First-principles data

Within RPA@r2SCAN, hexagonal Li1 N1 O1 Ti1 in P-6m2 is found to have an E_f of -1.99 eV per atom. Within PBEsol+D3(BJ), NaLiCs2S2 in C2/m (remark: doubtful: it includes the strain energy of another functional's geometry) is found to have an E_f of -1.09 eV per atom. Within PBE0, tetragonal ordered InP0.4As0.6 in I-4m2 is found to have a computed minimum direct band gap of 1.120 eV. When InP0.4As0.6 (alloy, F-43m) is measured, the band gap is 0.79 eV (film, 77 K, photoluminescence). monoclinic Cu3 Ni1 in C2/m was studied in HSE06 hybrid DFT, where its net spin moment equals 0.19 Bohr magnetons per atom. Within PET-OMAD-S (machine-learned potential), rock salt YAs in Fm-3m is found to have a Poisson's ratio (Voigt–Reuss–Hill average) of 0.260, a polycrystalline P-wave velocity of 5.168 km s⁻¹, a transverse sound velocity vt of the polycrystalline aggregate of 2.945 km s⁻¹ and a ΘD (elastic) of 339.0 K. Within DFT (PBEsol), Hf2AuC in R3m is found to have a lowest optical phonon frequency at Γ (imaginary shown as negative) of 67.48 cm-1. cubic BaF2 in Fm-3m (+1.6% biaxial strain in the (110) plane) was studied in optB88-vdW, where its strain energy per atom equals 2.528 meV/atom and its avg. in-plane stress (+ = tension) equals 1.467 GPa. Within r2SCAN+rVV10, monoclinic Cl6 Ge2 Sr1 in C2/m is found to have an average Cl-site bond length (3 nearest neighbors) of 2.792 angstrom.